DFT results

When GaSb (F-43m) is measured, the shear modulus is 34 GPa (polycrystal, 298 K), the Young's modulus is 88 GPa (zincblende, isotropic polycrystal average), the C11 is 88.4 GPa (at 298 K, from ultrasonic wave velocities), the C12 is 40.3 GPa (at 298 K, from ultrasonic wave velocities) and the C44 is 43.22 GPa (single crystal, 300 K). We ran DFT (r2SCAN) on zinc-blende gallium(III) antimonide (F-43m) and found that its shear modulus (VRH average) is 31.86 GPa, its Young's modulus (Voigt–Reuss–Hill average) is 79.48 GPa, its C11 is 83.72 GPa, its C12 is 36.80 GPa and its C44 is 39.11 GPa.

When Zr3CN2 (P-3m1) is calculated with DFT-PBEsol, the lattice parameter along the a axis is 3.252 Å, the unit cell dimension c is 7.937 Å, the volumetric mass density is 7.164 g cm⁻³, the avg. NN distance r_NN is 2.282 Å, the shortest N–neighbor distance in the first coordination shell is 2.273 Å and the longest center-to-vertex distance in the N coordination polyhedron is 2.327 Å.

When Ta2TiHfSi4 (Pmm2) is calculated with rev-vdW-DF2 (remark: doubtful: the cell isn't fully relaxed), the formation energy per atom is -0.3 eV/atom.

When rorisite (CaFCl) (P4/nmm) (at 5 GPa) is calculated with GW (G0W0@PBE), the calculated band gap is 8.8 eV.

We ran DFT-PBEsol on high cristobalite (silicon(IV) oxide) (+0.5% (111) biaxial strain) and found that its strain-induced change in total energy is 0.795 meV atom⁻¹ and its average in-plane stress (tensile positive) is 1.396 GPa.

When NaBCl4 (Cmcm) is calculated with PET-MAD-S 1.6 (machine-learned potential), the formation energy per atom is -1.4 eV/atom.

When a nanosheet of ZrTe2 (zirconium(IV) telluride) (biaxial in-plane strain ε = +1.5%) is calculated with DFT (LDA) (remark: doubtful), the strain-induced change in total energy is 3.922 meV atom⁻¹.

When BiGaNi2 (Pmn2_1) (uniaxial [001] strain of +1.5%, laterally clamped) is calculated with DFT-PBE, the calculated band gap is 0.0 eV.

As measured, HfTiO4 (orthorhombic alpha-PbO2 type, disordered, Pbcn) has a formation enthalpy of -2034 kJ/mol (powder, 298 K, oxide-melt solution calorimetry with tabulated oxide enthalpies). When HfTiO4 (Pc) is calculated with DFT-PBEsol, the formation energy per atom is -3.4 eV/atom.

When Ca6HfO8 (Fm-3m) is calculated with SevenNet-0 (machine-learned potential), the formation energy per atom is -3.1 eV/atom.

When AuSn4 (Ccce) (+1.2% uniaxial strain along [001]) is calculated with DFT (LDA), the density of electronic states g(E) within roughly 0.2 eV on either side of the Fermi level is 0.428 states/eV per atom and the uniaxial stress (+ tensile, − compressive) is 0.881 GPa.

When Sr2ZnWO6 (strontium zinc tungstate) (P2_1/c) is calculated with optB88-vdW (remark: doubtful), the electron effective mass m* is 1.99 m_0.